anti-CdCl2-type Cs₂O (R3̄m, rhombohedral), 3 GPa | LDA | electron effective mass m* 0.32 m_0
zinc-blende ZnS (F-43m), -1.5% uniaxial strain along [001] | LDA | electron effective mass m* 0.17 m_0 [observed: unstrained ZnS (cubic, F-43m): electron mass 0.34 m_e]
CuAu-type GaInP₂, (001) in-plane biaxial strain of -2% | rSCAN | electron effective mass m* 0.11 m_0 [observed: GaInP2 (alloy, F-43m): electron mass 0.092 m_e (film, optically detected cyclotron resonance)]
cubic BiK₃ (Fm3̄m, cubic), constrained to the K₃Sb lattice | r2SCAN+D3(BJ) | electron effective mass m* 0.12 m_0
T2-MgAl2C2 (P-3m1) | LDA (VWN) | electron effective mass m* 0.37 m_0
B₈P₇N (P3m1, trigonal) | GFN1-xTB (tight binding) (remark: doubtful) | electron effective mass m* 1.32 m_0
NaInO2 (R-3m) | PBEsol+D3(BJ) | electron effective mass m* 0.27 m_0
GaScYN₃ (P3m1, trigonal) | rVV10 | electron effective mass m* 0.37 m_0
GaSc₂N₃ (I4/mmm, tetragonal), [001] axis strained uniaxially by -3% | PBE | electron effective mass m* 0.26 m_0
AlYN₂ (P3m1, trigonal) | LDA | electron effective mass m* 0.26 m_0
MgZnO2 (P4/mmm), +1.5% shear strain between [001] and [100] | PBE | electron effective mass m* 0.24 m_0
BN (F-43m), at 6 GPa | PBE+D3 | electron effective mass m* 0.38 m_0
InY₂N₃ (P3̄m1, trigonal) | PBEsol | electron effective mass m* 0.42 m_0
Cu2O (Pn-3m), +0.5% biaxial strain in the (001) plane | PBE+D3 | electron effective mass m* 0.95 m_0 [observed: unstrained Cu2O (Pn-3m): electron mass 0.99 m_e]
stishovite (SiO₂) (P4₂/mnm, tetragonal) | LDA | electron effective mass m* 0.47 m_0 [observed: SiO2 (amorphous): electron mass 0.5 m_e (film, tunnelling effective mass, thermally grown thin oxide, Fowler-Nordheim tunnelling)]
B4 ZnO | PBE+D3(BJ) | electron effective mass m* 0.16 m_0 [observed: electron mass 0.27 m_e (wurtzite)]